Simulation summary

Task: estimate the r2SCAN meta-GGA result for NdRu3B2 [P6/mmm].
Answer: reflectance dip wavelength 520 nm and dip reflectance 42 %

Task: estimate the r2SCAN+U+rVV10 result for MgFeCl5 [C2/c].
Answer: m_n* at 10° to the bc-plane normal 25 m₀

Q: What does r2SCAN+rVV10 give for monoclinic LiPb₂YTe₄ [P2/m]?
A: The splitting of the top two valence bands is 0.68 eV.

Task: estimate the r2SCAN meta-GGA result for orthorhombic HfCoAs [Pnma].
Answer: CIELAB lightness L* 75, CIELAB a* 3, b* value 1 and chroma C* 3

Task: estimate the r2SCAN meta-GGA result for SrPdVO5 [P-1].
Answer: calculated energy gap 0.73 eV

Q: What does r2SCAN+rVV10 give for monoclinic Pb₆LaO₇Cl [C2/m]?
A: The in-plane m_e* is 0.53 m₀, the electron effective mass for density of states calculations is 0.68 m₀, the effective density of states in the conduction band at 300 K is 1.4e+19 per cm³, the CB1–CB2 separation is 0.26 eV, the hole mass is 3.1 m₀ and the in-plane hole mass is 2.3 m₀.

Q: What does r2SCAN meta-GGA give for orthorhombic GdNiGeSi [Cmcm]?
A: The Ge 4s orbital occupancy per atom is 1.3, the Ge 4s-band center vs. E_F (occupied states) is -9.21 eV, the Ge 4p orbital occupancy per atom is 2.9, the Ge 4p-band center vs. E_F (occupied states) is -3.37 eV, the Si 3p orbital occupancy per atom is 2.9 and the Si 3p-band center vs. E_F (occupied states) is -3.95 eV.

Task: estimate the r2SCAN meta-GGA result for orthorhombic ScPdIn₂ [Cmcm].
Answer: Sc 3d orbital occupancy per atom 1.7, Sc 3d-band center vs. E_F (occupied states) -1.68 eV, Pd 4d orbital occupancy per atom 9.3, Pd 4d-band center vs. E_F (occupied states) -3.53 eV, In 5s orbital occupancy per atom 1.1 and In 5s-band center vs. E_F (occupied states) -6.13 eV

Task: estimate the r2SCAN+U result for FeSiO₃ orthopyroxene.
Answer: bulk/shear modulus ratio 1.72, longitudinal sound velocity 6.45 km/s, transverse speed of sound 3.69 km/s, Debye-averaged speed of sound 4.10 km/s, T_D 549 K and minimum lattice thermal conductivity κ_min 1.6 W/(m K)
Measurements on FeSiO3 (Pbca) find a longitudinal speed of sound of 6.524 km/s (295 K, Voigt-Reuss-Hill average of measured elastic constants), a transverse speed of sound of 3.72 km/s (orthoferrosilite, 298 K, Voigt-Reuss-Hill average), a mean speed of sound of 4.026 km/s (measured elastic constants) and a Debye temperature of 540 K (single crystal, from elastic constants, mean sound speed from measured single-crystal elastic constants).

Q: What does r2SCAN meta-GGA give for tetragonal La₂CoAl₄Ge₂ [I4/mmm]?
A: The saturation magnetization is 0.057 T and the spin polarisation at the Fermi level is 12 %.

Task: estimate the r2SCAN meta-GGA result for tetragonal Y₅Cu₄Ag [P4/mmm].
Answer: interband ε_2 at 3 eV 6.1 and interband ε_2 at 5 eV 7.9

Q: What does r2SCAN meta-GGA give for hexagonal SrLa₂Ga₆ [P6/mmm]?
A: The product of resistivity and electron mean free path along the least favourable axis is 26.5 ×10⁻¹⁶ Ω m².

Q: What does r2SCAN+rVV10 give for Na2SnS3·7H2O [P-1]?
A: The atomic volume is 11.8 Å³/atom.

Q: What does r2SCAN+rVV10 give for La2BrCl5 [Pm]?
A: The splitting of the top two valence bands is 0.03 eV.

Q: What does r2SCAN+rVV10 give for C27H34N6RuSi3 [R3]?
A: The effective mass of electrons in the (001) plane is 44 m₀.

Task: estimate the r2SCAN meta-GGA result for monoclinic Yb₅Pd₂ [C2/c].
Answer: density of states at the Fermi level 0.84 per eV per atom

Q: What does r2SCAN meta-GGA give for iridium-193 Mössbauer spectra of tetragonal YIr₂GeSi [P4/nmm]?
A: The average Mössbauer isomer shift (IS) referenced to iridium metal is 0.53 mm/s.

Q: What does r2SCAN+U give for cubic Ba₂FeRhO₆ [Fm3̄m]?
A: The average net Bader charge per Ba atom is 1.59 e, the average net Bader charge per Fe atom is 1.90 e, the average net Bader charge per Rh atom is 1.77 e and the average net Bader charge per O atom is -1.14 e.

Task: estimate the r2SCAN meta-GGA result for Y2In3 [Cmce].
Answer: Y 4d orbital occupancy per atom 2.0, Y 4d-band center vs. E_F (occupied states) -1.50 eV, In 5s orbital occupancy per atom 1.0, In 5s-band center vs. E_F (occupied states) -5.87 eV, In 5p orbital occupancy per atom 2.3 and In 5p-band center vs. E_F (occupied states) -2.57 eV

Q: What does r2SCAN meta-GGA give for hexagonal Y₃AuC₂ [P6₃/mmc]?
A: The product of resistivity and electron mean free path along the least favourable axis is 786 ×10⁻¹⁶ Ω m².

Q: What does r2SCAN meta-GGA give for tetragonal Ti₆NiRh [I4/mmm]?
A: The minimum titanium–nickel bond distance d_min is 2.64 Å, the minimum titanium–rhodium bond distance d_min is 2.64 Å and the nearest-neighbour Ti–Ti distance is 2.81 Å.

Task: estimate the HSE06 hybrid DFT result for monoclinic Cs₃TlCe₂Te₆ [C2/m].
Answer: calculated energy gap 0.97 eV

Q: What does r2SCAN meta-GGA give for LaYPt [P4/nmm]?
A: The Pt 5d orbital occupancy per atom is 8.9 and the Pt 5d-band center vs. E_F (occupied states) is -3.54 eV.

Task: estimate the r2SCAN+rVV10 result for tetragonal Y₅Sb₄P [I4/mmm].
Answer: DOS at E_F with SOC 0.12 per eV per atom